## CeAu2Sn2 [#139]
HISS results
remark: doubtful
magnetic moment: 0.20 μB per atom

## Hf6MnAs2 [#189]
r²SCAN results
remark: doubtful
magnetic moment: 0.26 μB per atom

## Ag2RuBr6 [#148]
PBEsol+SOC results
magnetic moment: 0.20 μB per atom

## MgNi8 [#139], spins alternating (001) planes
N12 results
magnetic moment: 0.00 μB per atom

## PdPtNi6 [#187], spins alternating (0001) planes
WC results
remark: doubtful: the run may have ended in a false, metastable or unconverged electronic or spin state
magnetic moment: 0.00 μB per atom

## Pd3Pt2Ni3 [#160], spins ferromagnetic
DFT-LDA results
magnetic moment: 0.42 μB per atom

## MnCr6Ga6 [#71]
r²SCAN results
remark: doubtful
magnetic moment: 0.37 μB per atom

## ScPd2Ni [#123], spins ferromagnetic
BEEF-vdW results
magnetic moment: 0.04 μB per atom

## neptunyl difluoride [#166]
rVV10+SOC results
magnetic moment: 0.15 μB per atom

## MnFe2SiGe [#10]
HSEsol results
magnetic moment: 1.72 μB per atom

## MnV5B8 [#5], -1.5% biaxial strain in the (100) plane
rVV10 results
magnetic moment: 0.00 μB per atom

## Na3RhO4 [#139]
r²SCAN results
magnetic moment: 0.25 μB per atom

## MnFeCo3Pt3 [P4mm]
DFT-LDA results
magnetic moment: 1.29 μB per atom

## Fe3Ni2 [#164]
optB88-vdW+SOC results
magnetic moment: 1.91 μB per atom
experiment: Fe0.6Ni0.4 (alloy, Fm-3m): saturation moment per atom 1.8 μB (experimental value quoted from Swartzendruber et al.)

## Mn13Sn3 [Pm-3m]
GGA-PBEsol results
remark: doubtful
magnetic moment: 1.23 μB per atom

## Fe5CoGa2 [Pbam], -0.5% uniaxial strain along [100]
GGA-PBEsol results
magnetic moment: 1.63 μB per atom

## SrMnBi2 [#119], at 1.5 GPa
GGA-PBEsol results
magnetic moment: 0.00 μB per atom

## Fe13Ni [#38], -1.5% biaxial strain in the (100) plane
r²SCAN results
remark: doubtful: it relaxed to a cell whose proportions differ from the given one's by over 8%
magnetic moment: 2.62 μB per atom

## C20H12N4NiS8 [P-1], at 3 GPa
DFT-LDA results
magnetic moment: 0.00 μB per atom

## UPd2Ge2 [#139]
GGA-PBEsol results
remark: not the ground state; doubtful
magnetic moment: 0.43 μB per atom

## NiCo6Ag [#123], at 6 GPa
r²SCAN results
magnetic moment: 1.50 μB per atom

## C4H16Cl4FeN2 [#14], at 1 GPa
rVV10 results
magnetic moment: 0.15 μB per atom

## LaCoSi2 [#63]
HSE results
magnetic moment: 0.20 μB per atom

## ordered Fe3Sn0.5Ge0.5 [#123]
GAM results
magnetic moment: 2.01 μB per atom